Calculated properties

## Cd3IrO6 (R3)
r2SCAN results
modulus of rigidity: 42 GPa
Young's modulus E: 114 GPa

## Co3Sn7 (Im-3m)
r2SCAN results
modulus of rigidity: 47 GPa
Young's modulus E: 124 GPa

## Zr2Cr4Si5 (Ibam)
r2SCAN results
modulus of rigidity: 110 GPa
Young's modulus E: 254 GPa

## CrMn2Co3B3 (Pmma)
r2SCAN results
modulus of rigidity: 159 GPa
Young's modulus E: 387 GPa

## CrSi2 (I4/mmm)
PBEsol results
modulus of rigidity: 181.7 GPa
Young's modulus E: 423 GPa
experiment: CrSi2 (P6222): shear modulus = 153.3 GPa (single crystal), Young's modulus = 347 GPa

## Mg7VO8 (Pmmm)
r2SCAN+U results
modulus of rigidity: 131 GPa
Young's modulus E: 313 GPa

## Mn2CuGa (P4/mmm)
r2SCAN results
modulus of rigidity: 60 GPa
Young's modulus E: 151 GPa

## B2S3 (I213)
r2SCAN results
modulus of rigidity: 4 GPa
Young's modulus E: 11 GPa

## Ti3VN4 (I4/mmm)
r2SCAN results
modulus of rigidity: 194 GPa
Young's modulus E: 475 GPa

## KAuO2 (Cmcm)
r2SCAN results
modulus of rigidity: 17 GPa
Young's modulus E: 44 GPa

## NiIrSbO6 (P42nm)
r2SCAN+U results
modulus of rigidity: 103 GPa
Young's modulus E: 267 GPa

## KFe4Sb12 skutterudite
r2SCAN results
modulus of rigidity: 53 GPa
Young's modulus E: 125 GPa